NiAs-type ScTe was studied in DFT (r2SCAN), where its mean linear thermal expansion at 300 K in the full quasi-harmonic approximation by r2SCAN equals 13.5 10⁻⁶/K and its share of the positive part of the expansion at 300 K that modes with a negative Grüneisen parameter cancel, by r2SCAN equals 1 %.

Within DFT (r2SCAN), monoclinic manganese iron silicide MnFeSi2 (P21) is found to have a mean linear thermal expansion at 300 K in the full quasi-harmonic approximation by r2SCAN of 11.6 10⁻⁶/K and a share of the positive part of the expansion at 300 K that modes with a negative Grüneisen parameter cancel, by r2SCAN of 0.00 %.

Within DFT (r2SCAN), trigonal Na-Sr-Cu compound NaSrCu (P-3m1) is found to have a mean linear thermal expansion at 300 K in the full quasi-harmonic approximation by r2SCAN of 29.3 10⁻⁶/K, a lowest thermal expansion in any direction at 300 K by r2SCAN of 24.1 10⁻⁶/K and a highest thermal expansion in any direction at 300 K by r2SCAN of 29.6 10⁻⁶/K.

rhombohedral gallium vanadium fluoride GaVF6 (R-3) was studied in r2SCAN+rVV10, where its mean linear thermal expansion at 300 K in the full quasi-harmonic approximation by r2SCAN equals 19.4 10⁻⁶/K and its share of the positive part of the expansion at 300 K that modes with a negative Grüneisen parameter cancel, by r2SCAN equals 0.00 %.

rhombohedral terbium nickel germanide TbNi6Ge4 (R-3m) was studied in DFT (r2SCAN), where its mean linear thermal expansion at 300 K in the full quasi-harmonic approximation by r2SCAN equals 22.1 10⁻⁶/K, its share of the positive part of the expansion at 300 K that modes with a negative Grüneisen parameter cancel, by r2SCAN equals 0.00 % and its thermal stress on silicon for each kelvin (from the expansion by r2SCAN) equals 2.72 MPa/K.

Within DFT (r2SCAN), ScPdZn (Pnma) is found to have a mean linear thermal expansion at 300 K in the full quasi-harmonic approximation by r2SCAN of 14.4 10⁻⁶/K, a share of the positive part of the expansion at 300 K that modes with a negative Grüneisen parameter cancel, by r2SCAN of 1 % and a mismatch between 21 × 10⁻⁶/K and the mean linear thermal expansion at 300 K by r2SCAN of 7.6 10⁻⁶/K.

IrSb2 (P21/c) was studied in r2SCAN+rVV10, where its mean linear thermal expansion at 300 K in the full quasi-harmonic approximation by r2SCAN equals 6.4 10⁻⁶/K and its share of the positive part of the expansion at 300 K that modes with a negative Grüneisen parameter cancel, by r2SCAN equals 0.00 %.

rhombohedral ZnAlPS (R3m) was studied in r2SCAN+rVV10, where its mean linear thermal expansion at 300 K in the full quasi-harmonic approximation by r2SCAN equals 5.5 10⁻⁶/K, its share of the positive part of the expansion at 300 K that modes with a negative Grüneisen parameter cancel, by r2SCAN equals 11 % and its adiabatic warming under pressure at 300 K by r2SCAN with dispersion forces equals 2.71 K/GPa.

triclinic hafnium zirconium carbide HfZr4C4 (P-1) was studied in DFT (r2SCAN), where its mean linear thermal expansion at 300 K in the full quasi-harmonic approximation by r2SCAN equals 5.5 10⁻⁶/K, its share of the positive part of the expansion at 300 K that modes with a negative Grüneisen parameter cancel, by r2SCAN equals 0.00 % and its thermal pressure coefficient from 300 to 1000 K by r2SCAN equals 3.51 MPa/K.

triclinic hafnium tin oxide Hf3SnO8 (P1) was studied in DFT (r2SCAN), where its mean linear thermal expansion at 300 K in the full quasi-harmonic approximation by r2SCAN equals 5.6 10⁻⁶/K, its share of the positive part of the expansion at 300 K that modes with a negative Grüneisen parameter cancel, by r2SCAN equals 0.00 %, its lowest thermal expansion in any direction at 300 K by r2SCAN equals -2.1 10⁻⁶/K, its highest thermal expansion in any direction at 300 K by r2SCAN equals 16.7 10⁻⁶/K and its thermal expansion along the least expanding axis at 300 K by r2SCAN equals -2.1 10⁻⁶/K. When Hf3SnO8 (alloy, Pbcn) is measured, the linear thermal expansion coefficient is 4 10⁻⁶/K (303 to 1073 K, approximate mean over 30 to 800 degC).

tetragonal Mg2GeSiP4 (I-4) was studied in DFT (r2SCAN), where its mean linear thermal expansion at 300 K in the full quasi-harmonic approximation by r2SCAN equals 4.3 10⁻⁶/K, its share of the positive part of the expansion at 300 K that modes with a negative Grüneisen parameter cancel, by r2SCAN equals 24 %, its lowest thermal expansion in any direction at 300 K by r2SCAN equals -2.9 10⁻⁶/K and its highest thermal expansion in any direction at 300 K by r2SCAN equals 7.8 10⁻⁶/K.